r²SCAN run on Hf2SiGeO8 in I-4 finished: computed electronic band gap = 5.2 eV
GGA-PBE run on ordered AlSe0.5S0.5 in Pmn2_1, uniaxial [100] strain of -0.8% finished: computed electronic band gap = 1.8 eV
GGA-PBE run on Nb1 O10 Sb1 Ta2 in Pm finished: computed electronic band gap = 1.2 eV
GW (G0W0@LDA) run on 2H-SnS2 finished: computed electronic band gap = 2.1 eV; vs observed: band gap 2.48 eV (2H polytype, hexagonal layered, single crystal, 0 K, FTIR optical absorption)
rev-vdW-DF2 run on Bi2 Ge1 Sn1 Te5 in R3m finished: computed electronic band gap = 0.2 eV
PBEsol+U run on Hf1 O9 Pb3 Ti2 in P4mm finished: computed electronic band gap = 2.3 eV
GW (G0W0@PBE) run on Mo3 S5 Se3 W1 in Pm finished: computed electronic band gap = 1.1 eV
rev-vdW-DF2 run on ordered Sc0.5Al0.5N in P3m1, uniaxially strained by +1.5% along [0001], zero transverse strain finished: computed electronic band gap = 3.1 eV